Calculated properties

Task: estimate the LDA result for LiTaO<sub>3</sub> (Cmmm) (remark: doubtful: it includes the strain energy of another functional's geometry).
Answer: formation enthalpy -2.85 eV/atom
When LiTaO3 (rhombohedral, R3c) is measured, the formation enthalpy is -1416 kJ/mol (powder, 298 K, oxide melt solution calorimetry with thermochemical cycle).

Q: What does HISS+SOC give for Ta2MoCN2 (Ama2)?
A: The N(E) within ~0.4 eV of E<sub>F</sub> is 0.130 states/eV per atom.

Task: estimate the rev-vdW-DF2 result for Hg<sub>2</sub>SbI<sub>2</sub> (P-1) (remark: doubtful: it includes the strain energy of another functional's geometry).
Answer: formation enthalpy -0.36 eV/atom

Task: estimate the r2SCAN+rVV10+SOC result for CaTlInBr<sub>2</sub>Cl<sub>2</sub> (Cm).
Answer: formation enthalpy -1.69 eV/atom

Q: What does r2SCAN give for TaGaAl<sub>2</sub> (I4/mmm)?
A: The 300 K lattice-scattering resistivity in the basal plane is 19.79 μΩ·cm, the 300 K lattice-scattering resistivity along c is 27.58 μΩ·cm, the electron-phonon coupling strength λ is 0.121 and the electron MFP at 300 K is 32.78 nm.

Q: What does r2SCAN+rVV10 give for Ta4Rh4Ga2BiSb (I-4)?
A: The formation enthalpy is -0.44 eV/atom.

Q: What does HSE06 give for YInCO (R-3m)?
A: The calculated E<sub>g</sub> (direct) is 1.325 eV.

Q: What does PBEsol give for Ga<sub>2</sub>AlBN<sub>4</sub> (R3m)?
A: The V/N is 9.8 Å^3/atom.

Q: What does PBEsol give for Pb4CdSnTe6 (P-3m1) (remark: without LO-TO splitting)?
A: The highest optical phonon frequency at Γ is 130 cm^-1.

Task: estimate the r2SCAN result for PdNi<sub>2</sub>Al (P4/mmm) (P = 2.5 GPa).
Answer: net magnetization 0.21 μB per atom

Task: estimate the SevenNet-l3i5 (machine-learned potential) result for ZrAgGe<sub>2</sub> (P4/nmm).
Answer: arithmetic mean of the Voigt and Reuss shear moduli 39.36 GPa, Hill Young's modulus E<sub>H</sub> 105.7 GPa, C<sub>11</sub> 155.4 GPa, C<sub>12</sub> 111.7 GPa, C<sub>13</sub> 79.22 GPa and C<sub>33</sub> 157.4 GPa

Task: estimate the r2SCAN result for beta1-Cu<sub>3</sub>Al (Fm-3m) (uniaxially strained by -1.5% along [111]).
Answer: lowest zone-centre optic mode frequency (negative when imaginary) 163.9 cm^-1